Calculated properties

formula & symmetry & case & theory & remark & result & experimental value \\
\hline
TiSSe & R3m & sheet, 3 layers & PBE+D3(BJ) & doubtful: the smearing may have much effect on the result & electron affinity 5.98 eV & - \\
tetragonal Fe2CoAl & No. 123 & - & PBEsol & - & volume 11.3 Å³/atom & - \\
hexagonal TiNb3C2N2 & No. 187 & neutral C-site vacancy, calculated in a cell of 32 atoms & PBE & - & density of states within about 0.4 eV of the Fermi level 0.465 states/eV per atom & - \\
double perovskite LiLa2RuO6 & - & - & PET-OMat-S (machine-learned potential) & not the ground state & volume 12.6 Å³/atom & volume = 12.20 Å³/atom (diffraction) \\
orthorhombic K2AuP & No. 63 & - & PET-MAD-S 1.6+D3(BJ) (machine-learned potential) & - & energy of formation -0.61 eV/atom & - \\
CdCl2-type CoCl2 & - & - & LDA & - & net moment 1.00 μB/atom & - \\
monoclinic ordered Hf0.75Zr0.25SSe & No. 6 & two-dimensional (2D) nanosheet, number of layers: 1 & rSCAN & - & electron affinity 5.22 eV & - \\
monoclinic ordered Sn0.25Ge0.75Se0.125S0.875 & No. 8 & - & LDA & - & mean electron mass 0.24 m_e & - \\
alpha-MoSi2 & - & (001) face, 7.8 Å thick film & PBEsol & - & work function 4.47 eV & MoSi2 (I4/mmm): work function = 4.73 eV \\
trigonal Al3AsSb2 & No. 156 & - & LAK & - & calculated widest gap near the Fermi level 0.841 eV; calculated gap between filled and empty levels 0.841 eV & - \\
tetragonal PdGa5 & No. 140 & - & PBE & doubtful & density of states within about 0.4 eV of the Fermi level 0.242 states/eV per atom & - \\
ZnO & P42/mnm & neutral Zn interstitial, under +3% of biaxial strain in the (001) plane, 32-atom cell, O-rich & PBEsol & - & defect formation energy 5.01 eV & - \\
CsMn2P2 & I4/mmm & (101) surface, 7.3 Å film & PBEsol & - & mean distance to the nearest neighbour 2.477 Å; distance between the film's outermost nuclei 6.009 Å; shortest distance between two atoms 2.191 Å & - \\
trigonal Ti2TaN3 & No. 164 & neutral Ta-site vacancy, 48-atom simulation cell, with respect to the elemental phases & PBEsol & - & defect formation energy 0.59 eV & - \\
hexagonal ZrWN2 & No. 187 & (11-20) face, 7.3 Å thick film & r²SCAN & - & work function 2.74 eV & - \\
cubic ZrGe & No. 225 & (001) face, 16.2 Å thick film & PBEsol & - & surface energy 1.06 J/m2 & - \\
monoclinic Hf2P3I3 & No. 6 & - & rev-vdW-DF2 & - & density of states within about 0.4 eV of the Fermi level 0.224 states/eV per atom & - \\
Rb2OsBr6 & Fm-3m & - & WC & - & calculated band gap 0.00 eV & - \\
α-WSi2 & - & W-site Ti, doped at 1 in 9, biaxially strained by +2% in the (001) plane & PBE & - & density of states within about 0.4 eV of the Fermi level 0.213 states/eV per atom & - \\
orthorhombic Na2LiS3 & No. 38 & - & PBE+D3(BJ) & doubtful: it includes the strain energy of another functional's geometry & energy of mixing from NaS and LiS in the P-62m structure 41.94 meV/atom & - \\
hexagonal Mn3Ir & No. 194 & (0001) face, 4.0 Å thick film & WC & doubtful: it includes the strain energy of another functional's geometry & surface energy 2.88 J/m2 & - \\
cubic SrF2 & - & (111) face, 6.8 Å thick film & HSE06@PBE & - & calculated smallest direct gap 8.319 eV & - \\
W2MoS3Se3 & Cm & - & LDA & - & hole mass (harmonic mean over directions) 0.750 m_e & - \\
trigonal ordered Sn0.5Ge0.25Si0.25 & No. 156 & (11-20) face, H-terminated 4.3 Å slab & PBEsol & - & electron affinity 3.18 eV & - \\
triclinic ordered Sb2S1.5Te1.5 & No. 1 & neutral Te-site vacancy (site 3 of 3), calculated in a cell of 40 atoms & r²SCAN+D4 & - & calculated widest gap near the Fermi level 0.486 eV; calculated gap between filled and empty levels 0.486 eV & - \\
tetragonal Nb2Cr2CN & No. 99 & (110) face, 4.3 Å thick film & PBE & doubtful & work function 3.94 eV & - \\
B2 RuAl & Pm-3m & - & PBEsol & - & lattice constant a 2.976 Å; density 8.065 g/cm³; mean distance to the nearest neighbour 2.578 Å; mean distance from Ru to its 8 nearest neighbours 2.578 Å & a = 2.992 Å (diffraction), density = 7.87 g/cm³ (CsCl type (B2), theoretical density) \\
rhombohedral CdBe4S3Se2 & No. 160 & - & PBEsol & - & volume 17.1 Å³/atom & - \\
WSiC2 & R3m & (11-20) surface, 4.7 Å film & PBE & - & work function 4.59 eV & - \\
AgLiCl2 & R-3m & (10-10) surface, 6.4 Å film & HSE03 & - & ionization energy 6.73 eV & - \\
WTeO6 & R-3 & (10-10) surface, 4.4 Å film & PBE & - & electron affinity 7.55 eV & - \\
TaSiAs & P4/nmm & (100) surface, 10.4 Å film & LDA & - & work function 4.71 eV & - \\